First-principles data

HfSiO4 (Cmmm) was studied in MACE-MPA-0 (machine-learned potential), where its mean atomic volume equals 10.2 A^3/atom. As measured, HfSiO4 (I41/amd) has a volume of 10.73 Å³/atom (diffraction).
Eu2Hg6Al3 (R-3c) was studied in PBE+U, where its mean atomic volume equals 24.1 A^3/atom.
Within PET-OMAD-S+D3(BJ) (machine-learned potential), gamma-copper(I) chloride is found to have a mean atomic volume of 17.9 A^3/atom. In the lab, it shows a volume of 19.90 Å³/atom (diffraction).
Within AM05, Na6CS (R-3m) is found to have a mean atomic volume of 19.9 A^3/atom.